compound & space group & system & theory & result & lab value \\
\hline
ZnC2S4 & P21/c, No. 14 & -1% uniaxial strain along [001] & r2SCAN+D3(BJ) & a 6.287 Å; unit-cell parameter b 6.120 Å; lattice parameter c 7.503 Å; mass per unit volume 2.817 g/cm^3; average nearest-neighbor distance ⟨dNN⟩ 1.724 Å; distance from sulfur to the closest atom in its first coordination shell 1.675 Å & - \\
Hf3SiCN3 & P4mm, No. 99 & - & PET-OMAD-S (machine-learned potential) & formation energy per atom -1.19 eV per atom & - \\
WZ indium(III) phosphide & - & - & LDA & GH 33.42 GPa; Young's modulus (Voigt–Reuss–Hill average) 86.61 GPa; E − EZB 6.80 meV/atom; Poisson's ratio (Voigt–Reuss–Hill average) 0.296; hardness (Vickers, empirical estimate) 5.047 GPa & InP (F-43m): shear modulus = 34.3 GPa (isotropic average of measured elastic constants), Young's modulus = 89 GPa, microindentation hardness = 4.1 GPa; InP (zincblende, F-43m): Poisson's ratio = 0.369 (300 K, stress and strain within {111} plane; derived from measured elastic constants, ultrasonic wave velocity) \\
fluorite-type scandium dihydride & Fm-3m, No. 225 & +2% biaxial strain in the (001) plane & r2SCAN & lowest Γ-point phonon frequency excluding acoustic modes (imaginary reported as negative) 957.9 cm⁻¹ & - \\